First-principles data

Task: estimate the r²SCAN result for Li3Y4AgSe2S6 in C2/m.
Answer: volume 21.5 Å³ per atom

Q: What does r²SCAN give for tetragonal Se3 Si4 Te5 in I-4c2?
A: The density is 4.11 g/cm³, the energy above competing phases is 14 meV/atom and the cohesive energy is 3.38 eV/atom.

Q: What does r²SCAN+rVV10 give for monoclinic Hg1 O4 Zn3 in P2_1?
A: The density is 7.47 g/cm³ and the cohesive energy is 3.43 eV/atom.

Task: estimate the r²SCAN result for orthorhombic B1 Ni3 in Pnma.
Answer: volume 9.2 Å³ per atom
Measurements on it find a volume of 9.48 Å³/atom (293 K, diffraction).

Q: What does r²SCAN give for orthorhombic Si1 Zr1 in Cmcm (no spin)?
A: The volume is 18.2 Å³ per atom.
As measured, Si1 Zr1 (Pnma) has a volume of 17.41 Å³/atom (diffraction).

Task: estimate the r²SCAN result for monoclinic As1 S2 Sb1 Se1 in P2_1/c.
Answer: electronic permittivity by r2SCAN 7.88

Q: What does DD-RSH-CAM give for wurtzite-derived Mg2PN3?
A: The calculated excess of the least direct gap over the band gap by DD-RSH-CAM is 0.86 eV.

Task: estimate the r²SCAN result for tetragonal Al3 Co1 Ti2 in P-4m2.
Answer: mean energy of a set of vacancies 1.54 eV

Task: estimate the r²SCAN result for trigonal Ba2 Gd5 Sb3 Te4 in P3m1 (remark: the magnetic order is undecided).
Answer: net moment 0.55 μB per atom

Q: What does r²SCAN give for tetragonal F12 K8 Mg1 Nb1 O3 Tl3 in I4mm?
A: The volume is 17.9 Å³ per atom.

Q: What does EOM-CCSD give for B2 CsI?
A: The mean energy of the F centre's absorption band by EOM-CCSD is 2.25 eV, the photon energy of the lowest part of the F centre's band by EOM-CCSD is 2.25 eV and the splitting of the F centre's band by EOM-CCSD is 0.00 eV.

Task: estimate the r²SCAN result for monoclinic O6 Sb2 Sn1 Te1 in C2/m.
Answer: shear modulus 13 GPa and Young's modulus 31 GPa

Task: estimate the HSE06 result for In4GeTe4 in I-4.
Answer: calculated least direct gap 1.30 eV

Task: estimate the r²SCAN+U result for Ba2ScWO6 in R-3m.
Answer: density 7.22 g/cm³ and energy above competing phases 14 meV/atom

Q: What does SCAN give for monoclinic Bi4 C3 Pb2 Zr6 in C2/m?
A: The density is 8.97 g/cm³ and the states at Fermi level is 0.39 per eV per atom.

Task: estimate the r²SCAN result for the (021) orthorhombic Ag1 Al1 Cl4 surface in Cmmm.
Answer: surface energy 0.14 J/m²

Q: What does r²SCAN give for the (110) tetragonal Ru1 Tc1 V6 surface in I4/mmm?
A: The surface energy is 3.41 J/m².

Q: What does r²SCAN give for Ba6ZnSnO2 in Amm2?
A: The shear modulus is 15 GPa and the Young's modulus is 37 GPa.

Task: estimate the r²SCAN+U result for tetragonal Cu1 Mo1 O4 in P4_2/m.
Answer: energy of formation -1.49 eV per atom
In experiments on Cu1 Mo1 O4 (P-1), the formation enthalpy is -226.6 kcal/mol, or -1.638 eV/atom.

Task: estimate the HSE06 result for (NH4)6Tl3Mg8RuF27 in P1.
Answer: energy of formation -1.97 eV per atom

Task: estimate the r²SCAN result for orthorhombic K1 Nb3 O9 Pd1 in Pnc2.
Answer: net moment 0.00 μB per atom

Task: estimate the Boltzmann equation in PET-MAD, on a structure that the potential relaxed and DFT didn't result for rhombohedral Al2 C3 Y2 in R-3m (temperature: 300) (remark: without scattering by electrons).
Answer: mean lattice thermal conductivity at 300 K by the Boltzmann equation in a learned potential 19.03 W/(m K), lattice thermal conductivity in its best direction at 300 K by the Boltzmann equation in a learned potential 22.56 W/(m K), lattice thermal conductivity in its worst direction at 300 K by the Boltzmann equation in a learned potential 11.98 W/(m K), ratio of the best direction's lattice thermal conductivity to the worst's at 300 K by the Boltzmann equation in a learned potential 1.88, mean lattice thermal conductivity with one isotope of each element at 300 K by the Boltzmann equation in a learned potential 19.05 W/(m K) and lattice thermal conductivity along a at 300 K by the Boltzmann equation in a learned potential 22.56 W/(m K)

Q: What does r²SCAN+rVV10 give for the (110) tetragonal Be1 Te2 Zn1 surface in I-42d?
A: The ionization potential is 5.47 eV.

Q: What does r²SCAN+rVV10 give for tetragonal In1 La1 Te1 in P4/nmm?
A: The volume is 30.7 Å³ per atom.

Task: estimate the r²SCAN result for the (010) monoclinic Ca3 Se6 Si2 surface in C2/m.
Answer: ionization potential 5.03 eV

Q: What does r²SCAN give for the (551) cubic H6 Ra2 Rh1 surface in Fm-3m?
A: The work function is 2.15 eV.

Task: estimate the r²SCAN result for the (111) surface of MgF2 in Pa-3.
Answer: adsorption energy of CO by the try's functional -0.38 eV and length of the adsorbed CO's bond 1.123 Å

Q: What does HSE06 give for trigonal I2 Mg3 Te2 in P-3m1?
A: The calculated band gap is 2.48 eV.

Task: estimate the HSE06 result for rhombohedral Al1 F6 In1 in R-3.
Answer: calculated least direct gap 7.86 eV and calculated band gap with spin-orbit coupling 7.75 eV

Task: estimate the r²SCAN+rVV10 result for the Cu interstitial in tetragonal Ge1 Hg1 Li2 Te4 in I-42m (remark: with one Li atom pushed out of its site, may include the filling of a band).
Answer: binding energy of one added Cu atom -0.68 eV

Q: What does r²SCAN+rVV10 give for orthorhombic Al1 As2 Cs2 Li1 in Ibam?
A: The density is 4.37 g/cm³, the energy above competing phases is -55 meV/atom and the cohesive energy is 2.98 eV/atom.

Task: estimate the r²SCAN result for Ni3Cu in R-3m (remark: the magnetic order is undecided).
Answer: net moment 0.53 μB per atom